Simulation summary

Neutral Se on the Te site (SeTe) (site 2 of 2) in orthorhombic ordered SnSe0.25Te0.75 in Cmmm (32-atom cell, chemical potentials of the pure elements) was studied in r²SCAN, where its defect formation energy equals -0.31 eV. Within SOGGA, a (0001)-oriented film of Mn2Ga2Si (thickness: approx. 10 Å, indexing: ordered cell, substitution: In for outermost Ga) is found to have an average DOS within approximately ±0.2 eV of the Fermi level of 0.740 states/eV per atom, a near-EF spin polarization of 29.21 % and a largest on-site spin moment of 1.968 μB. Re on the Ca site (ReCa) in cubic calcium pyrotantalate in Fd-3m (1/8 substitution) was studied in HSE, where its calculated max. energy gap near EF equals 1.655 eV, its calculated energy separation between the highest filled and lowest empty states equals 1.655 eV, its total magnetic moment per cell equals 5 μB and its largest on-site spin moment equals 2.748 μB. An atomically thin sheet of orthorhombic astatine in Cmce (layer count 1) was studied in HSE12s, where its electron affinity (EA) equals 4.83 eV. P substituting for N in antiferroelectric NaCN in Pmmn (1 in 16) was studied in r²SCAN, where its a-axis lattice constant equals 3.681 Å, its b lattice parameter equals 5.477 Å, its lattice constant c equals 4.836 Å, its average distance from the dopant atom to the nearest neighboring atom equals 1.580 Å and its ΔV_atom/V_atom equals 3.295 %. Rh on the Si site (RhSi) in orthorhombic Si2CN4 in Aea2 (6.25% Rh substitution) was studied in GGA-PBEsol, where its calculated energy separation between the highest filled and lowest empty states equals 0.349 eV. monoclinic Ga4Al3InAs4Sb4 in Cm was studied in r²SCAN, where its density equals 4.810 g cm⁻³, its nearest-neighbor distance averaged over all atoms equals 2.551 Å, its a-axis lattice constant equals 14.70 Å, its b lattice parameter equals 8.464 Å, its lattice constant c equals 8.571 Å and its angle between the a and c axes of the conventional cell equals 125.2 °. Within optPBE-vdW, tetragonal Nb6MoCr(100) in I4/mmm (thickness t = 9.0 Å) is found to have a work function φ of 4.59 eV. Within GGA-PBEsol, monoclinic Ba2OHI(100) in C2/m (thickness t = 6.1 Å) is found to have a calculated smallest direct gap of 3.228 eV. Within HSE, orthorhombic FeGeOS(010) in P212121 (thickness t = 7.2 Å) (remark: doubtful) is found to have an ionization energy of 4.99 eV. W5Ge4Si6 in I4mm was studied in optB86b-vdW (remark: doubtful: it includes the strain energy of another functional's geometry), where its ΔHf equals -0.14 eV per atom. tetragonal Sc2Ge(001) in P4/nmm (thickness t = 14.8 Å) was studied in r²SCAN, where its work function φ equals 3.03 eV. Within GGA-PBEsol, YTiO3 in R3c is found to have a magnetic moment of 0.20 μB per atom. As measured, YTiO3 (orthorhombic GdFeO3-type perovskite, Pnma) has a saturation moment per atom of 0.168 μB (single crystal, 5 K, SQUID magnetometry). Within HSE, a neutral O vacancy (4-fold site) in BiFeAl2O6 in R3 (40-atom cell) (remark: not the ground state) is found to have a calculated energy separation between the highest filled and lowest empty states of 0.380 eV, a total magnetic moment per cell of 18 μB and a largest on-site spin moment of 4.158 μB. Within HISS, Cr on the Mo site (CrMo) in β-Mn-type Mo3Al2C (1/12 substitution) is found to have an average DOS within approximately ±0.4 eV of the Fermi level of 0.356 states/eV per atom, a near-EF spin polarization of 3.16 %, a total magnetic moment per cell of 3.192 μB and a largest on-site spin moment of 2.851 μB. Mg on the Co site (MgCo) in cubic Laves phase TiCo2 (1/16 substitution) was studied in r²SCAN+rVV10, where its substitution energy equals 1.54 eV.